At the r2SCAN, harmonic level, AlO₆SbSr₂ (C2/m, #12) (element: Sb) shows a minimum optical phonon frequency at q = 0 (r2SCAN, imaginary given as negative) of 16 cm^-1, an ω_max(Γ) (r2SCAN, no LO-TO splitting) of 817 cm^-1, a minimum r2SCAN phonon frequency at cell-doubling zone-boundary points (negative if imaginary) of 72 cm^-1, a wavenumber of the largest imaginary mode at the r²SCAN level (written as negative, 0 if absent) of 0 cm^-1, an upper limit of the r2SCAN phonon spectrum of 817 cm^-1 and a phonon DOS centroid (r2SCAN) of 348 cm^-1.

According to r2SCAN, from the optical spectrum, Ba₅Ca₃Nb₉O₂₇ (R3, #146) (wavelength: 633, thickness: 10) has an ω_p,intra of 3.69 eV.

At the DFT-r2SCAN level, CeCu₂P₂ (P-3m1, #164) (temperature: 600, carriers: holes, doping: 21) shows a longitudinal elastic modulus (AMSET input) of 178 GPa.

According to r2SCAN+rVV10, SrZnAsF (P4/nmm) has a D_calc of 5.44 g cm⁻³, a formation energy ΔE_cp relative to the most competing phases of -25 meV atom⁻¹ and a cohesive energy of 4.03 eV atom⁻¹.

At the r2SCAN+rVV10 level, O₂Sc₂Se₁₁Ta₄ (C2/m, #12) shows a formation energy per atom of -1.36 eV atom⁻¹.

According to r2SCAN, for the best-conducting or the mean polarisation, IrMgSb (F-43m, #216) has a lowest plasmon energy for the electric field along the most conductive direction or averaged over directions of 3.36 eV.

According to r2SCAN+rVV10, BaZnBi2 (I4/mmm) has a hyperbolic bandwidth of 1.07 eV, a chroma C* of 13, a lightness in CIE L*a*b* colour space of 70, an a* of 0.00, a CIELAB b* of -13 and a lowest plasma energy ħω_p over all polarisations of 0.65 eV.

According to DFT-HSE06, Au₂O₃S (R-3, #148) has a calculated energy band gap of 2.81 eV.

At the DFT-r2SCAN level, AlF₅Sr (I4/m, #87) (remark: without LO-TO splitting) shows a highest optical phonon frequency at Γ of 720 cm^-1.

According to r2SCAN+D4, from the optical spectrum, Cd₂Cl₅Zr (I4/m, #87) has an ω_p,intra of 2.21 eV.

According to r2SCAN+rVV10, GePbTe₂ (R3m, #160) has a formation energy per atom of -0.23 eV atom⁻¹.

At the DFT-r2SCAN level, F₂OSn₂ (C2/m, #12) shows a formation energy per atom of -2.00 eV atom⁻¹.

According to G0W0 from r2SCAN, CsTaO2(OH)2 (P31m) has a min. E_g^dir (G0W0, r2SCAN start) of 6.15 eV and an offset of the smallest direct gap above the band gap in G0W0 starting from r2SCAN of 0.23 eV.

According to derived from perturbation theory for the dielectric response (r2SCAN), ILuO (C2/m, #12) has a difference between the two highest principal refractive indices of 0.049.

At the r2SCAN+rVV10 level, PbSe₃Sr₂ (P-3m1, #164) shows a calculated lowest direct bandgap of 2.09 eV.

At the r2SCAN+rVV10 level, H₂SSi₂ (Cmcm, #63) shows a cell volume per atom of 18.0 A^3/atom.

According to DFT-r2SCAN, Au₂Si₂Th (I4/mmm, #139) has a magnetization M of 0.00 μB/atom.

At the DFT-r2SCAN level, O₄PoTh (P4/mmm, #123) shows a high-frequency dielectric constant of 6.03, a minimum optical vibrational frequency of -110 cm^-1 and a highest zone-centre phonon wavenumber with the longitudinal-optical (LO) correction of 572 cm^-1.

According to r2SCAN+rVV10, Hg₂O₄Te (C2/c, #15) has a magnetization M of 0.00 μB/atom.

Experimentally, CoO3Ti (R-3) has a density of 5 g/cm³ (rhombohedral, 298 K). At the r2SCAN+U level, ilmenite-type CoO₃Ti shows a D_calc of 4.96 g cm⁻³ and a formation energy ΔE_cp relative to the most competing phases of -1 meV atom⁻¹.

In experiments on Br3La (P63/m), the band gap is 5.9 eV. At the DD-r2SCANH with spin-orbit coupling level, hexagonal Br₃La shows a calculated energy band gap of 5.37 eV.

At the DFT-r2SCAN level, cubic Cl₃CsPb shows a magnetization M of 0.00 μB/atom.

At the DFT-r2SCAN level, GdH₆Os (P2/c, #13) shows a magnitude of the spin polarisation of the Fermi-level density of states of 0.0 %.

At the DFT-r2SCAN level, CuNaSe₃Zr (Pnma, #62) shows a cell volume per atom of 22.5 A^3/atom.

According to DFT-r2SCAN, AgO (I41/acd) has a transport spin polarisation P_t (negative for minority spin) of 0.0 %, a smallest principal plasma frequency of 1.80 eV, a largest principal plasma frequency of 4.25 eV, a resistivity–mean free path product of 20.4 10⁻¹⁶ Ω m², a resistivity–mean free path product along the most favorable axis of 10.2 10⁻¹⁶ Ω m² and a product of bulk resistivity and mean free path along the least favourable axis of 40.9 10⁻¹⁶ Ω m².

At the Boltzmann equation in PET-MAD, on a structure that the potential relaxed and DFT didn't level, GeHg₂O₄ (Fddd, #70) (temperature: 300) shows a MLIP-BTE ratio of four-phonon to total scattering for heat-conducting modes at room temperature of 12 % and a phonon MFP at 50% of cumulative κ_L at room temperature from the Boltzmann transport equation with an MLIP of 14.8 nm.

According to DFT-r2SCAN, BePdSi₃ (P3m1, #156) has a D_calc of 3.89 g cm⁻³, a formation energy ΔE_cp relative to the most competing phases of 231 meV atom⁻¹, a cohesive energy of 4.39 eV atom⁻¹ and a total DOS at the Fermi energy of 0.34 per eV per atom.

According to r2SCAN+rVV10, MoRb₂Se₄ (P2₁/m, #11) has an ε(0) of 7.3.

According to a learned potential, in random cells that it relaxed and DFT didn't, Nb₃SeZr₂ (P4/nmm, #129) (pair: Nb Zr) has an ordering energy from a machine-learning potential, with cells relaxed by the potential rather than by DFT of 122 meV atom⁻¹.

According to PBE0, Al₂O₈PV (C2, #5) has a formation energy per atom of -2.77 eV atom⁻¹.

At the DFT-r2SCAN level, Bi₄I₂NaSr₃ (I4/mmm, #139) shows a planar-surface α_s of 38 %, a plasmonic figure of merit −ε′/ε″ at 633 nm of 0.84, a reflectance R at λ = 633 nm of 67 % and a daylight transmittance at a film thickness of 10 nm of 78 %.

At the r2SCAN, from the Fermi surface level, Nb2Al (P-3m1) shows an average Drude plasma frequency of 4.85 eV.